Task: estimate the DFT (PBEsol) result for B2 AlIr (remark: without LO-TO splitting).
Answer: top zone-centre optical mode 294 cm⁻¹

Q: What does MACE-MPA-0 (machine-learned potential) give for Mg2HgS2Se (space group P3m1) (on the lattice of Cd2HgS2Se) (remark: without LO-TO splitting)?
A: The top zone-centre optical mode is 301 cm⁻¹.

Q: What does DFT (PBE) give for Sr<sub>2</sub>AgInO<sub>4</sub> (space group P4/mmm) (remark: without LO-TO splitting)?
A: The top zone-centre optical mode is 716 cm⁻¹.

Task: estimate the DFT (PBEsol) result for ordered Mg<sub>0.75</sub>Cd<sub>0.25</sub>S (space group P-43m) (remark: without LO-TO splitting).
Answer: top zone-centre optical mode 340 cm⁻¹

Q: What does DFT (PBE) give for 1T-titanium(IV) telluride (space group P-3m1) (remark: without LO-TO splitting)?
A: The top zone-centre optical mode is 254 cm⁻¹.

Q: What does DFT (PBE) give for KLiTe (space group P4/nmm) (remark: without LO-TO splitting)?
A: The top zone-centre optical mode is 325 cm⁻¹.

Q: What does PET-OMat-S (machine-learned potential) give for Ta<sub>6</sub>C<sub>5</sub> (space group C2/m) (remark: without LO-TO splitting)?
A: The top zone-centre optical mode is 700 cm⁻¹.

Q: What does PET-OMAD-S (machine-learned potential) give for AlB2-type niobium diboride (space group P6/mmm) (+2.4% biaxial strain in the (0001) plane, other dimensions held) (remark: without LO-TO splitting)?
A: The top zone-centre optical mode is 692 cm⁻¹.

Task: estimate the DFT (PBE) result for TaRuCo<sub>2</sub> (space group P4/mmm) (remark: without LO-TO splitting).
Answer: top zone-centre optical mode 228 cm⁻¹

Task: estimate the PBE+D3 result for ordered AlAs<sub>0.75</sub>Sb<sub>0.25</sub> (space group Amm2) (remark: without LO-TO splitting).
Answer: top zone-centre optical mode 374 cm⁻¹

Task: estimate the bond-order (force field) result for ordered Cd<sub>0.5</sub>Zn<sub>0.5</sub>Te (space group R3m) (-0.75% biaxial strain in the (0001) plane) (remark: without LO-TO splitting).
Answer: top zone-centre optical mode 228 cm⁻¹

Q: What does PET-OMAD-S (machine-learned potential) give for Na<sub>6</sub>ZnGe<sub>2</sub> (space group C2/m) (remark: without LO-TO splitting)?
A: The top zone-centre optical mode is 264 cm⁻¹.

Q: What does PET-OMat-S (machine-learned potential) give for zirconium(III) nitride (space group Fm-3m) (at 9 GPa) (remark: without LO-TO splitting)?
A: The top zone-centre optical mode is 493 cm⁻¹.

Q: What does PET-OMAD-S (machine-learned potential) give for Al<sub>3</sub>PAs<sub>2</sub> (space group P3m1) (remark: without LO-TO splitting)?
A: The top zone-centre optical mode is 424 cm⁻¹.

Q: What does DFT (PBEsol) give for Zn2LaSbO6 (space group R-3) (remark: without LO-TO splitting)?
A: The top zone-centre optical mode is 660 cm⁻¹.

Task: estimate the DFT (r2SCAN) result for zinc-blende cadmium(II) telluride (space group F-43m) (remark: without LO-TO splitting).
Answer: top zone-centre optical mode 136 cm⁻¹
Measurements on it find a highest zone-centre phonon of 141 cm⁻¹ (Raman scattering).